Calculated properties

| Formula | Space group | Case | Functional | Remark | Result | experiment |
|---|---|---|---|---|---|---|
| TaW2 | P6_3/mmc, hexagonal | - | r2SCAN | - | mean density of states in a window of roughly ±0.4 eV centred on E_F 0.734 states/eV per atom; Hill-averaged shear modulus G_H 88.66 GPa; VRH-averaged elastic modulus E 239.5 GPa; elastic stiffness c11 411.3 GPa; elastic stiffness c12 199.0 GPa; elastic stiffness c13 201.1 GPa | - |
| GeC | P21/m | at 2.5 GPa | r2SCAN | - | computed band gap 0.00 eV | - |
| Cu2FeSiS4 | Pmn21 | spins parallel | HSE06 | - | max. atomic spin moment m_s 3.449 μB | Cu2FeSiS4 (Pmn21): ordered moment = 2.9 μB (for Fe, give or take 0.1, at 2 K, by neutron diffraction, on a powder) |
| Pd8Mn | I4/mmm | spins alternating (110) planes | PBEsol | doubtful: the k-mesh, or the interpolation on it, may be too coarse | energy relative to the FM-initialized state -10.41 meV per Mn atom | - |
| SmOH | R-3m | - | SevenNet-l3i5 (machine-learned potential) | - | E_f -2.21 eV/atom | - |
| C14H10Cl4FeO2S7 | P-1, triclinic | at 4 gigapascals | HSE06+D3(BJ) | - | magnetization M 0.13 μB/atom | - |
| hafnium triselenide | P2_1/m, monoclinic | -2% equibiaxial strain in (001) | r2SCAN | - | optical absorption threshold at 10 per micron 1.593 eV; R(589 nm) 34.17 %; n at 589 nm 3.470; extinction coefficient κ (λ = 589 nm) 1.051; n at 193 nm 1.952; extinction coefficient κ (λ = 193 nm) 2.251 | - |
| Sn3SSe2Te3 | P3m1, trigonal | - | rev-vdW-DF2 | - | atomic volume 28.1 Å^3/atom | - |